First-principles data

When WAlN₂ [P3m1] (under biaxial strain of +1.2% in the (0001) plane) is calculated with DFT-r2SCAN, the near-Fermi-level density of states (DOS, window half-width ≈ 0.2 eV) is 0.666 states/eV per atom, the avg. Fermi velocity v_F is 2.358 10⁵ m/s, the energy relative to the unstrained structure is 4.521 meV/atom and the average in-plane stress (tensile positive) is 5.588 GPa. We ran DFT-PBE on cuprite-type Ag₂O and found that its mean atomic volume is 18.7 A^3/atom. In the lab, it shows a volume of 17.98 Å³/atom (diffraction). We ran PET-OMat-S+D3(BJ) (machine-learned potential) on BiSbSeTe₂ [C2/m] (ordered, space group C2/m, 56% unlike pairs) and found that its mean atomic volume is 30.7 A^3/atom. We ran GFN1-xTB (tight binding) on NbSSe [P-3m1] and found that its mean atomic volume is 17.0 A^3/atom. We ran DFT-PBE on RbBe2BO3F2 [R32] and found that its lowest zone-centre optic mode frequency (negative when imaginary) is 71.25 cm-1, its ε_∞ (isotropic average) is 2.187, its zero-frequency electronic refractive index (directional average) is 1.479 and its birefringence Δn (n_e − n_o) is -0.081. In experiments on it, the size of the birefringence is 0.073 (at 694.3 nm). When TiWCN [P3] (under an applied pressure of 2.5 GPa) is calculated with DFT-PBE, the near-Fermi-level density of states (DOS, window half-width ≈ 0.4 eV) is 0.353 states/eV per atom. When GdYPt2Sn2 [R3m] (on the lattice of GdYPt2Bi2) is calculated with DFT-HSE06, the highest spin magnetic moment among all atomic sites is 6.984 μB. When Cd₅Hg₅S₂Se₈ [Cm] is calculated with DFT-PBE, the ΔH_f is -0.40 eV atom⁻¹. When ZrWMo₂N₄ [P2/m] (under biaxial strain of +2% in the (010) plane) is calculated with DFT-PBEsol, the length of lattice vector a is 5.075 Å, the unit-cell edge length b is 2.853 Å, the cell parameter along the c axis is 5.858 Å, the theoretical density is 10.24 g/cm³, the mean nearest-neighbour distance is 2.189 Å and the shortest N nearest-neighbour distance is 2.156 Å. We ran DFT (LDA) on NiAg₂Cu₄ [I4mm] and found that its near-Fermi-level density of states (DOS, window half-width ≈ 0.2 eV) is 0.352 states/eV per atom. We ran DFT-r2SCAN on Cs2SnI6 [Fm-3m] (-1% uniaxial strain along [001]) and found that its lowest zone-centre optic mode frequency (negative when imaginary) is 10.27 cm-1. When ZnCdW₂O₆ [R3] (under an applied pressure of 10 GPa) is calculated with DFT-PBE, the calculated bandgap is 0.00 eV. We ran revPBE on MnCoNi₆ [Pmm2] and found that its near-Fermi-level density of states (DOS, window half-width ≈ 0.2 eV) is 1.144 states/eV per atom, its spin polarization P close to the Fermi level is -58.01 % and its highest spin magnetic moment among all atomic sites is 3.050 μB. When SnGeSi₂O₈ [C2] (under biaxial strain of -1% in the (010) plane) is calculated with rigid-ion Morse (force field), the mean atomic volume is 19.1 A^3/atom. When Ga₃PAs₂ [P3m1] (+1.5% shear, axes [0001] and [11̄00]) is calculated with DFT-PBE, the mean nearest-neighbour distance is 2.432 Å, the shortest Ga nearest-neighbour distance is 2.387 Å and the maximum first-shell Ga–neighbour separation r_max is 2.487 Å. When Zn₆S₅Se [P4̄m2] is calculated with Stillinger-Weber (force field), the mean atomic volume is 20.3 A^3/atom. When zinc blende Si₀.₅Ge₀.₅ is calculated with r2SCAN+rVV10, the mean atomic volume is 21.2 A^3/atom. We ran PET-OMat-S (machine-learned potential) on KLiSnN₂ [P4̄m2] and found that its mean atomic volume is 17.6 A^3/atom. When ordered Mg₀.₂₅Zn₀.₇₅O [I4̄2m] (under biaxial strain of +3% in the (100) plane) is calculated with rigid-ion Morse (force field), the lowest zone-centre optic mode frequency (negative when imaginary) is 156.2 cm-1. We ran PBE+SOC on BaCu [P6₃/mmc] and found that its ΔH_f is -0.08 eV atom⁻¹. We ran DFT-PBE on cubic CsPbI₃ and found that its mean atomic volume is 52.5 A^3/atom. As measured, CsPbI3 (Pnma) has a volume of 47.46 Å³/atom (295 K, diffraction). We ran DFT-PBE on ScTaIn₂As₂ [F222] (under biaxial strain of +1.5% in the (001) plane) and found that its near-Fermi-level density of states (DOS, window half-width ≈ 0.2 eV) is 0.484 states/eV per atom. We ran DFT-PBEsol on ordered Cd₀.₇₅Zn₀.₂₅S [Pm] (under biaxial strain of +1% in the (001) plane) and found that its calculated bandgap is 1.12 eV. We ran PBE+D3(BJ) on Na₆AsPS₄Se₄ [P1] and found that its calculated smallest valence-to-conduction band gap at the same k-point is 1.007 eV. When NbZrS2Te2 [P-6m2] is calculated with DFT (LDA), the ΔH_f is -0.93 eV atom⁻¹. We ran DFT-PBEsol on MgMn₆Sn₆ [P6/mmm] and found that its net magnetic moment μ is 1.02 μ_B/atom. We ran DFT-PBEsol on Mn₃FeSi₄ [R3] and found that its mean atomic volume is 11.0 A^3/atom. When NbWCo₄ [F4̄3m] ([001] axis strained uniaxially by +1.5%) is calculated with DFT-PBEsol (remark: doubtful), the net magnetic moment μ is 0.15 μ_B/atom. When tetragonal ThAs₂ is calculated with DFT-PBEsol, the calculated bandgap is 0.00 eV. When WMo3S6Se2 [P3m1] (+4.5% biaxial strain in the (0001) plane) is calculated with PBE+D3(BJ), the mean atomic volume is 19.2 A^3/atom. When NaCrP2O7 [P21] is calculated with PBE+U, the net magnetic moment μ is 0.27 μ_B/atom. When SiO₂ [C2] (+2.4% shear, axes [100] and [010]) is calculated with DFT-PBEsol, the energy relative to the unstrained structure is 0.431 meV/atom and the σ_shear is 0.336 GPa.